Computed values

r2SCANh gives Pb substituting for Ga in InGaSSe [C2/m] (1 in 6) (remark: doubtful) a calculated largest eigenvalue gap in the neighborhood of the Fermi level of 0.685 eV.
HSE06 predicts that Y2MnNiO6 [C2/m, monoclinic] has a calculated largest eigenvalue gap in the neighborhood of the Fermi level of 2.731 eV, a calculated gap between the highest occupied and lowest unoccupied levels of 2.731 eV and a maximum atom-resolved spin moment of 2.842 μ_B. When Y2MnNiO6 (P21/c) is measured, the optical gap is 1.68 eV (assuming direct allowed transitions, at an unstated temperature, from a Tauc plot of absorption, on a polycrystal with some impurity phases) and the ordered moment is 3.12 μB (for Mn, 10 K, neutron powder diffraction).
HSE06 predicts that neutral Ga on the In site (Ga_In) (next to 3 As and 1 P) in In3Ga4PAs6 [P1, triclinic] (28-atom cell) has a calculated largest eigenvalue gap in the neighborhood of the Fermi level of 0.892 eV and a calculated gap between the highest occupied and lowest unoccupied levels of 0.892 eV.
PBEsol+D3(BJ) predicts that substitutional bismuth on the aluminum site in ZnAl2O4 spinel (substituted fraction x = 1/8) has a calculated largest eigenvalue gap in the neighborhood of the Fermi level of 1.944 eV and a calculated gap between the highest occupied and lowest unoccupied levels of 1.944 eV.
RS-DDH gives ordered Sc0.25Ga0.25Al0.5N [Cmmm, orthorhombic] a calculated largest eigenvalue gap in the neighborhood of the Fermi level of 3.397 eV and a calculated gap between the highest occupied and lowest unoccupied levels of 3.397 eV.
DSH predicts that Co substituting for As in CdAs2 [I4122] (1 in 16) has a calculated largest eigenvalue gap in the neighborhood of the Fermi level of 0.984 eV and a calculated gap between the highest occupied and lowest unoccupied levels of 0.984 eV. Experimentally, undoped CdAs2 (tetragonal, I4122) has a band gap of 1.0 eV.
HSE06 predicts that GeSi13 [Imm2, orthorhombic] has a calculated largest eigenvalue gap in the neighborhood of the Fermi level of 1.105 eV and a calculated gap between the highest occupied and lowest unoccupied levels of 1.105 eV.
DD-PBE0 gives a neutral vacant Br site (Va_Br) (site 3 of 3) in Sr4BiBr5 [C2/m, monoclinic] (30-atom cell) a calculated largest eigenvalue gap in the neighborhood of the Fermi level of 1.579 eV, a calculated gap between the highest occupied and lowest unoccupied levels of 1.579 eV, a net spin magnetic moment per cell of 1 μ_B and a maximum atom-resolved spin moment of 0.034 μ_B.
r²SCAN gives a Se-for-Sb substitution (Se_Sb) (site 3 of 4) in InAl5As2Sb4 [P3m1, trigonal] (1 in 12) a calculated largest eigenvalue gap in the neighborhood of the Fermi level of 0.380 eV and a calculated gap between the highest occupied and lowest unoccupied levels of 0.000 eV.
PBEsol gives a B-for-Si substitution (B_Si) (site 3 of 4) in SiO2 [P21/c, monoclinic] (1 in 16) a calculated largest eigenvalue gap in the neighborhood of the Fermi level of 5.347 eV and a calculated gap between the highest occupied and lowest unoccupied levels of 0.087 eV. In the lab, undoped SiO2 (quartz, P3121) shows a band gap of 9.0 eV (approximate).
HSE06 predicts that a neutral vacant As site (Va_As) (8-fold site) in RbBe4As3 [P4/mmm, tetragonal] (64-atom cell) has a calculated largest eigenvalue gap in the neighborhood of the Fermi level of 0.962 eV, a calculated gap between the highest occupied and lowest unoccupied levels of 0.000 eV, a net spin magnetic moment per cell of 1 μ_B and a maximum atom-resolved spin moment of 0.036 μ_B.
HSE06 gives Cd substituting for Ca in Ca2Ga2O5 [Ima2] (1 in 8) a calculated largest eigenvalue gap in the neighborhood of the Fermi level of 3.800 eV and a calculated gap between the highest occupied and lowest unoccupied levels of 3.800 eV.
GW (G0W0 from r2SCAN) gives a neutral Sn vacancy in CsKZnSn [Ama2] (32-atom cell) (remark: doubtful) a calculated largest eigenvalue gap in the neighborhood of the Fermi level of 0.516 eV and a calculated gap between the highest occupied and lowest unoccupied levels of 0.516 eV.
HSE06 predicts that a Mn-for-Sb substitution (Mn_Sb) in chalcostibite CuSbS2 (1 in 8) has a calculated largest eigenvalue gap in the neighborhood of the Fermi level of 1.244 eV, a calculated gap between the highest occupied and lowest unoccupied levels of 0.000 eV, a net spin magnetic moment per cell of 4 μ_B and a maximum atom-resolved spin moment of 4.407 μ_B. Experimentally, CuSbS2 (Pnma) has a band gap of 1.5 eV (direct, p-type).
revM06 predicts that a neutral Sc-on-Ga antisite in Sc3GaN4 [Cmmm] (32-atom cell) has a calculated largest eigenvalue gap in the neighborhood of the Fermi level of 3.156 eV and a calculated gap between the highest occupied and lowest unoccupied levels of 3.156 eV.
HSE06 gives CdHg2Zn3Te6 [Pm, monoclinic] a calculated largest eigenvalue gap in the neighborhood of the Fermi level of 1.133 eV and a calculated gap between the highest occupied and lowest unoccupied levels of 1.133 eV.
BEEF-vdW predicts that ordered WS1.75Te0.25 [Pm, monoclinic] has a calculated largest eigenvalue gap in the neighborhood of the Fermi level of 0.863 eV and a calculated gap between the highest occupied and lowest unoccupied levels of 0.863 eV.
optB88-vdW gives CaZrF6 [Cmme, orthorhombic] a calculated largest eigenvalue gap in the neighborhood of the Fermi level of 6.344 eV and a calculated gap between the highest occupied and lowest unoccupied levels of 6.344 eV.
r2SCAN-L gives stannite-type Ag2ZnSnS4 a calculated largest eigenvalue gap in the neighborhood of the Fermi level of 0.534 eV and a calculated gap between the highest occupied and lowest unoccupied levels of 0.534 eV.
r²SCAN gives a neutral U vacancy in Li3UO4 [I4/mmm] (40-atom cell) a calculated largest eigenvalue gap in the neighborhood of the Fermi level of 1.247 eV and a calculated gap between the highest occupied and lowest unoccupied levels of 0.206 eV.
HSE06 gives a neutral Te vacancy (site 3 of 3) in Cd3SeTe2 [P2] (24-atom cell) a calculated largest eigenvalue gap in the neighborhood of the Fermi level of 1.566 eV and a calculated gap between the highest occupied and lowest unoccupied levels of 1.566 eV.
HSE06 predicts that an As-for-Se substitution (As_Se) in chalcopyrite CuGaSe2 (1 in 16) has a calculated largest eigenvalue gap in the neighborhood of the Fermi level of 1.188 eV and a calculated gap between the highest occupied and lowest unoccupied levels of 0.000 eV. In the lab, undoped CuGaSe2 (I-42d) shows a band gap of 1.68 eV (bulk).
r2SCAN+rVV10 predicts that a Na-for-Sr substitution (Na_Sr) in double perovskite Sr2AlTaO6 (1 in 8) has a calculated largest eigenvalue gap in the neighborhood of the Fermi level of 4.277 eV and a calculated gap between the highest occupied and lowest unoccupied levels of 0.000 eV.
DD-r2SCANH gives Sr2Zr3O8 [C2/m, monoclinic] a calculated largest eigenvalue gap in the neighborhood of the Fermi level of 6.915 eV and a calculated gap between the highest occupied and lowest unoccupied levels of 6.915 eV.